Q: What does DFT-PBEsol give for IrO2 (P42/mnm) (-2.25% biaxial strain in the (001) plane, other dimensions held)?
A: The electronic density of states near the Fermi level (within about 0.2 eV) is 0.440 states/eV per atom, the elastic strain energy is 22.89 meV atom⁻¹ and the average in-plane stress (tensile positive) is -15.66 GPa.

Q: What does LAK give for ordered In₀.₅Ga₀.₅Sb (P3m1)?
A: The volume is 34.1 Å³/atom.

Task: estimate the r2SCAN+SOC result for wurtzite AlN (P63mc).
Answer: volume 10.4 Å³/atom
Measurements on AlN (P63mc) find a volume of 10.43 Å³/atom (diffraction).

Task: estimate the MACE-MPA-0 (machine-learned potential) result for YTiO₃ (R3̄c).
Answer: minimum optical phonon frequency ω_min at the Γ point (imaginary modes negative) -104.4 cm^-1

Task: estimate the DFT-PBEsol result for CrSi₂ (chromium disilicide) (P6₄22).
Answer: harmonic average of the effective mass of holes over crystal directions 1.052 m_e
Experimentally, it has a hole mass of 3.2 m_e (C40, density-of-states).

Task: estimate the DFT-PBE result for CuH (copper hydride) (P6₃mc).
Answer: minimum optical phonon frequency ω_min at the Γ point (imaginary modes negative) 103.0 cm^-1

Q: What does DFT (LDA) give for CoAgAl₂ (P4/mmm) (same cell size and shape as CoCuAl₂)?
A: The net magnetic moment μ is 0.05 Bohr magnetons per atom.

Task: estimate the HSE06@PBE result for MgZn₂O₃ (P3m1) ((101̄0) biaxial strain, ε = +1.5%).
Answer: theoretical Eg^dir 2.895 eV
Experiment gives MgZn2O3 (alloy, P63mc) a band gap of 3.99 eV (film, optical transmission).

Task: estimate the HSE06@PBE result for Hg₃AsSe₄I (P6₃mc) (under 1.5 GPa).
Answer: theoretical band-gap energy 1.90 eV
Measurements on Hg3AsSe4I (P63mc) find an optical gap of 2.13 eV (taken as an indirect gap, at an unstated temperature, from a Tauc plot of absorption, on a single crystal).

Task: estimate the GW (G0W0 from PBE) result for MgB₂ZrO₆ (R3̄).
Answer: theoretical band-gap energy 6.73 eV

Q: What does DFT-PBEsol give for B3 zinc oxide ((111) biaxial strain, ε = +3%)?
A: The unit cell dimension a is 4.612 Å, the density is 5.520 g/cm^3, the mean nearest-neighbor separation is 1.988 Å, the min. Zn–1NN distance is 1.988 Å, the maximum distance from Zn to its first-shell neighbors is 2.002 Å and the strain perpendicular to the (111) plane is -2.563 %.
Experimentally, unstrained ZnO (P63mc) has a density of 5.6 g/cm³ (pigment). Experimentally, unstrained ZnO (zinc blende, F-43m) has a = 4.463 Å.

Task: estimate the DFT-PBEsol result for Zr₂RhGa (Pmmm).
Answer: volume 17.5 Å³/atom

Q: What does DFT-PBEsol give for Au₈O₃S (P4̄2m) ((001) biaxial strain, ε = +1.6%)?
A: The harmonic average of the effective mass of holes over crystal directions is 0.268 m_e, the elastic strain energy is 0.463 meV atom⁻¹ and the average in-plane stress (tensile positive) is 0.260 GPa.

Q: What does DFT-PBEsol give for TiTa₂V₅C₄ (P3m1) (-4.5% equibiaxial strain in (0001), other strain components zero)?
A: The mean nearest-neighbor separation is 2.003 Å, the min. Ti–1NN distance is 2.056 Å and the maximum distance from Ti to its first-shell neighbors is 2.056 Å.

Q: What does PET-OMat-S (machine-learned potential) give for A15 Ta₃Au ((001) biaxial strain, ε = +1.5%)?
A: The volume is 18.3 Å³/atom.
In experiments on unstrained Ta3Au (Pm-3n), the volume is 17.78 Å³/atom (diffraction).

Task: estimate the PET-MAD-S 1.6+D3(BJ) (machine-learned potential) result for BiSc2N3 (Immm).
Answer: bulk elastic modulus 175 GPa

Task: estimate the MACE-MPA-0 (machine-learned potential) result for NbTi₃O₈ (P2/m) ((010) biaxial strain, ε = -1%).
Answer: volume 11.0 Å³/atom

Q: What does DFT-PBE give for hexagonal close-packed nickel?
A: The density is 8.940 g/cm^3, the mean nearest-neighbor separation is 2.482 Å, the unit cell dimension a is 2.482 Å, the unit cell dimension c is 4.087 Å and the closest interatomic contact involving nickel is 2.482 Å.
Experimentally, Ni (P63/mmc) has a = 2.5, c = 4.09 Å (hexagonal, condensed from nickel vapour). Experimentally, Ni (cubic, Fm-3m) has a density of 8.9 g/cm³ (293 K).

Q: What does DFT (LDA) give for CdMnSe₂ (Pm) ((100) biaxial strain, ε = +2%)?
A: The electron effective mass m* is 0.13 m_e.

Task: estimate the PET-MAD-S 1.6 (machine-learned potential) result for Na₂SnPbI₆ (P4/mmm).
Answer: volume 48.7 Å³/atom

Task: estimate the DFT-PBE result for Pb₂ZrSnO₆ (I4mm).
Answer: unit cell dimension a 5.886 Å, unit cell dimension c 8.401 Å, density 8.220 g/cm^3 and mean nearest-neighbor separation 2.161 Å

Task: estimate the LDA+U result for Li2NiW2O8 (P-1) (+1% biaxial strain in the (010) plane).
Answer: net magnetic moment μ 0.15 Bohr magnetons per atom

Q: What does DFT (LDA) give for a 2D sheet of In₆Se₅S (biaxial in-plane strain ε = +1.2%)?
A: The ionization potential is 6.22 eV.

Q: What does WC give for gallium antimonide-I (under 2 GPa)?
A: The H − HWZ is -9.43 meV atom⁻¹.